First-principles data

According to GGA-PBE, LuScTa2Se8 (Cm) has an orientationally averaged effective hole mass (harmonic average) of 0.514 m0. According to GGA-PBE, ZrTiV2N4 (P2/m) (remark: doubtful) has a formation energy per atom of -1.3 eV atom⁻¹. At the MACE-MPA-0+D3(BJ) (machine-learned potential) level, greenockite (cadmium sulphide) (+1% strain applied along the [11-20] axis) shows a lowest optical phonon frequency at Γ (imaginary shown as negative) of 33.00 1/cm. According to GGA-PBE, rhombohedral MnS (manganese(II) sulfide) (R-3m) has a largest local magnetic moment (spin contribution) of 4.084 Bohr magnetons. In experiments on MnS (α, Fm-3m), the ordered moment is 5 μB (for Mn, 4.2 K). At the GGA-PBE level, tetragonal VWN2 (P4/mmm) shows a crystal density of 11.29 g/cm^3, a mean NN distance of 2.120 Å, an a-axis lattice constant of 3.020 Å, a lattice parameter c of 4.240 Å and an average of the 6 shortest interatomic distances from the W site of 2.130 Å. According to PET-OMat-S (machine-learned potential), trigonal ordered In0.5Al0.5N (P3m1) (ε_biax = +2% in the (0001) plane) (remark: without LO-TO splitting) has a highest-frequency Γ mode without LO–TO splitting of 678 1/cm. At the r²SCAN level, trigonal ordered Ga0.5Al0.5N (P3m1) (ordered P3m1 structure with 12% unlike-atom pairs) (remark: doubtful: it includes the strain energy of another functional's geometry) shows a formation energy per atom of -1.1 eV atom⁻¹. At the optB88-vdW level, tetragonal BiCuOTe (P4/nmm) (ε_biax = -1% in the (100) plane) shows a mean density of states in a window of roughly ±0.2 eV centred on EF of 0.070 states/eV per atom. At the GFN1-xTB (tight binding) level, tetragonal SnCSi6 (P-42m) (+0.75% strain applied along the [001] axis) shows a theoretical band gap Eg of 0.0 eV. According to GGA-PBEsol, HfO2 (P42/nmc) (-1% uniaxial strain along [001]) has a theoretical band gap Eg of 4.6 eV. Measurements on unstrained HfO2 (monoclinic, P21/c) find a band gap of 5.7 eV. At the rSCAN level, trigonal TaTi (P-3m1) shows an atomic volume of 18 Å³/atom. At the GGA-PBE level, SnGe3 (P-3m1) (+4.5% biaxial strain in the (0001) plane, other dimensions held) (remark: without LO-TO splitting) shows a highest-frequency Γ mode without LO–TO splitting of 238 1/cm. According to PET-MAD-S 1.6+D3(BJ) (machine-learned potential), rhombohedral Sb2Te3 (antimony(III) telluride) (R-3m) has a VRH shear modulus G of 18.00 GPa, a Hill Young's modulus EH of 44.83 GPa, an elastic stiffness coefficient c11 of 60.89 GPa, an elastic stiffness coefficient c12 of 16.70 GPa, an elastic stiffness coefficient c13 of 18.68 GPa and an elastic stiffness coefficient c33 of 38.84 GPa. In experiments on it, the shear modulus is 18 GPa (polycrystal, 300 K, resonant ultrasound) and the Young's modulus is 45 GPa (polycrystal, 300 K, resonant ultrasound). According to rigid-ion Morse (force field), Li2TiO3 (C2/c) has an atomic volume of 9 Å³/atom. At the HSE06@PBE level, tetragonal SiO2 (silicon dioxide) (I41/amd) (-1.6% strain applied along the [100] axis) shows a theoretical minimum direct band gap of 8.638 eV. As measured, unstrained SiO2 (P42/mnm) has an optical gap of 8.75 eV (single crystal, 290 K, optical absorption threshold). At the GGA-PBE level, wurtzite beryllium telluride (ε_biax = +0.75% in the (0001) plane) shows an out-of-plane strain normal to (0001) of -0.231 %. According to r²SCAN, Cu2InGaO4 (P-3m1) (+2.4% biaxial strain in the (0001) plane, other dimensions held) has a theoretical band gap Eg of 0.5 eV. At the GGA-PBEsol level, orthorhombic V2Nb2CN3 (Imm2) (+1.5% strain applied along the [001] axis) shows an atomic volume of 10 Å³/atom. According to GGA-PBE, VMn5As4 (Cmc21) has a total magnetic moment per atom of 1.3 μB per atom. According to GGA-PBE, monoclinic MoWCo2O8 (P2) ([100] axis strained by -3.6%, remaining dimensions unchanged) has a mean NN distance of 1.884 Å, a shortest Mo–neighbor distance in the first coordination shell of 1.799 Å and a longest center-to-vertex distance in the Mo coordination polyhedron of 2.138 Å. According to PBE+D3(BJ), hexagonal MoTiSe4 (P-6m2) has an atomic volume of 20 Å³/atom. At the GGA-PBEsol level, stannite-type CoCu2SiS4 shows an atomic volume of 17 Å³/atom. When it is measured, the volume is 17.87 Å³/atom (diffraction). At the GGA-PBEsol level, Ni3Cu3Sn2 (Pm) shows a formation energy per atom of -0.1 eV atom⁻¹. At the GGA-PBE level, YPt2Sb2 (I4/mmm) shows a mean NN distance of 2.815 Å, an a-axis lattice constant of 4.805 Å, a lattice parameter c of 10.07 Å and an average of the 5 shortest interatomic distances from the Sb site of 2.679 Å.